LiCuF2 (P4/mmm, tetragonal) by DFT (PBEsol) (remark: doubtful: it relaxed to a cell whose proportions differ from the given one's by over 8%; without LO-TO splitting) → highest zone-center phonon frequency 318 cm⁻¹
LiCl (P63mc), +3% shear strain between [0001] and [11-20] by DFT (PBEsol) (remark: without LO-TO splitting) → highest zone-center phonon frequency 374 cm⁻¹ [lab value: LiCl (Fm-3m): highest zone-centre phonon 201 cm⁻¹ (film, far-infrared transmission)]
GaAl5P3As3 (Cm, monoclinic) by GFN1-xTB (tight binding) (remark: without LO-TO splitting) → highest zone-center phonon frequency 410 cm⁻¹
Hf4S7Se (R3m, rhombohedral) by PET-MAD-S 1.6 (machine-learned potential) (remark: without LO-TO splitting) → highest zone-center phonon frequency 327 cm⁻¹
cubic cadmium selenide (F-43m, cubic) by revPBE+D3(BJ) (remark: without LO-TO splitting) → highest zone-center phonon frequency 170 cm⁻¹ [lab value: zone-centre TO phonon 169 cm⁻¹ (zincblende, 300 K)]
InGaPSb (Pmm2, orthorhombic), (010) biaxial strain, ε_∥ = +1.6%, ε_⊥ = 0 by DFT (PBEsol) (remark: without LO-TO splitting) → highest zone-center phonon frequency 290 cm⁻¹
LaAlP2 (P3m1, trigonal) by DFT (PBEsol) (remark: without LO-TO splitting) → highest zone-center phonon frequency 407 cm⁻¹
cubic gallium(III) arsenide, +2% isotropic strain within the (110) plane by MACE-MPA-0 (machine-learned potential) (remark: without LO-TO splitting) → highest zone-center phonon frequency 240 cm⁻¹ [lab value: unstrained GaAs (F-43m): highest zone-centre phonon 269.1 cm⁻¹ (polycrystal, 295 K, micro-Raman)]